First-principles data

crystal, symmetry, system, method, remark, result, lab value
tetragonal TiNbO₄, "I-4m2, No. 119", -0.8% (001) biaxial strain, DFT (PBEsol), -, "near-Fermi-level density of states (DOS, window half-width ≈ 0.2 eV) 0.619 states/eV per atom; spin polarization near the Fermi level 70.36 %; largest atomic spin magnetic moment 0.349 μB", -
orthorhombic VMnO₄, "Cmmm, No. 65", -, SevenNet-0 (machine-learned potential), -, wavenumber of the lowest-lying optical phonon at the Brillouin zone centre (negative if imaginary) -200.1 cm⁻¹, -
monoclinic Ni₄AgCuSn₂, "Pm, No. 6", -, PET-OMat-S (machine-learned potential), -, formation energy -0.04 eV atom⁻¹, -
3C-carborundum, -, uniaxial strain ε = -1.5% along [001], SCAN, -, cell volume per atom 10.2 Å³/atom, unstrained SiC (F-43m): volume 10.35 Å³/atom (diffraction)
monoclinic RuFeTe₄, "P2/m, No. 10", uniaxial strain ε = +2% along [010], DFT-LDA, -, strain-induced change in total energy 4.535 meV/atom; σ_uniaxial (tensile > 0) 3.457 GPa, -
orthorhombic MnFe₂Co₃Ni₆, "Pmm2, No. 25", -, DFT (PBEsol), -, cell volume per atom 10.6 Å³/atom, -
hexagonal MoReS₄, "P-6m2, No. 187", at 1 gigapascals, DFT (PBE), -, "near-Fermi-level density of states (DOS, window half-width ≈ 0.2 eV) 0.530 states/eV per atom", -
tetragonal CaCd₂, "I4/mmm, No. 139", -, DFT (PBEsol), without LO-TO splitting, highest optical phonon frequency at Γ 165 cm⁻¹, -
monoclinic zinc pyroarsenate (Zn₂As₂O₇), "C2/m, No. 12", -, SCAN, -, theoretical Eg (direct) 2.987 eV, -
Ta7WC6Si2, Cm, -1.6% uniaxial strain along [001], DFT (PBE), -, unit-cell edge length a 9.801 Å; cell parameter along the b axis 4.462 Å; cell parameter along the c axis 10.19 Å; ρ_calc 12.91 g/cm³; nearest-neighbor distance averaged over all atoms 2.144 Å; shortest Si nearest-neighbour distance 2.114 Å, -
triclinic ordered TiSi₀.₅Ge₀.₅N₂O, "P1, No. 1", -, GW (G0W0 from PBE), -, theoretical Eg (direct) 4.366 eV, -
antifluorite dimagnesium germanide, "Fm-3m, No. 225", -, r2SCAN meta-GGA, -, Tm 1485 K; νH 0.160; longitudinal acoustic velocity (polycrystalline average) 6.281 km s⁻¹; polycrystalline transverse sound velocity 3.998 km s⁻¹; θD from elastic constants 471.7 K, "melting point 1115 °C (CaF2 type, congruent, thermal analysis), Debye temperature 363 K (300 K)"
orthorhombic TiTaNb₅Ru₇, "Amm2, No. 38", -, DFT (PBE), -, "near-Fermi-level density of states (DOS, window half-width ≈ 0.4 eV) 0.851 states/eV per atom", -
rhombohedral ordered InAl₀.₇₅Ga₀.₂₅Se₃, "R3, No. 146", -, DFT (PBE), -, formation energy -0.55 eV atom⁻¹, -
tetragonal MnAu₂, "I4/mmm, No. 139", -, DFT (PBE), -, net spin moment 1.35 μ_B/atom, "saturation moment per atom 1.16 μB (tetragonal, in a saturating field, field-induced ferromagnetic state, extrapolated to infinite field and 0 K, magnetization)"
BaPbTi2O6, Pmm2, +3% biaxial strain in the (001) plane, DFT (PBE), -, theoretical electronic band gap 1.79 eV, -
SnSi4, C2/m, -, r2SCAN+SOC, -, theoretical Eg (direct) 0.736 eV, -
orthorhombic Ba₂ZnBi₂, "Ibam, No. 72", -, PBE+D3(BJ), -, cell volume per atom 37.9 Å³/atom, "volume 36.96 Å³/atom (200 K, diffraction)"
orthorhombic ordered Sr₀.₅Ca₀.₅TiO₃, "Cmcm, No. 63", -, DFT (PBE), -, theoretical Eg (direct) 2.110 eV, -
cubic Ag₂AuAsCl₆, "Fm-3m, No. 225", -, DFT (PBEsol), -, cell volume per atom 24.3 Å³/atom, -
niccolite (nickel monoarsenide), -, at 7.5 gigapascals, DFT (PBEsol), -, cell volume per atom 13.3 Å³/atom, NiAs (P63/mmc) at ambient pressure: volume 14.07 Å³/atom (diffraction)
orthorhombic ordered Mo₀.₂₅W₀.₇₅, "Ama2, No. 40", -, r2SCAN meta-GGA, -, ρ_calc 16.66 g/cm³; nearest-neighbor distance averaged over all atoms 2.599 Å; unit-cell edge length a 5.069 Å; cell parameter along the b axis 7.136 Å; cell parameter along the c axis 7.138 Å; ⟨d⟩ from the Mo site to its 14 NNs 2.938 Å, -
anatase-type ZrO2, I41/amd, -2% biaxial strain in the (110) plane, DFT (PBEsol), -, cell volume per atom 14.0 Å³/atom, unstrained ZrO2 (P21/c): volume 11.74 Å³/atom (diffraction)
matlockite-type bismuthyl bromide, -, "uniaxial strain ∥ [100]: +1.5%, transverse dimensions constant", r2SCAN+D3(BJ), -, theoretical electronic band gap 2.49 eV, "unstrained BiOBr (matlockite (PbFCl type), P4/nmm): band gap 2.8 eV (approximate)"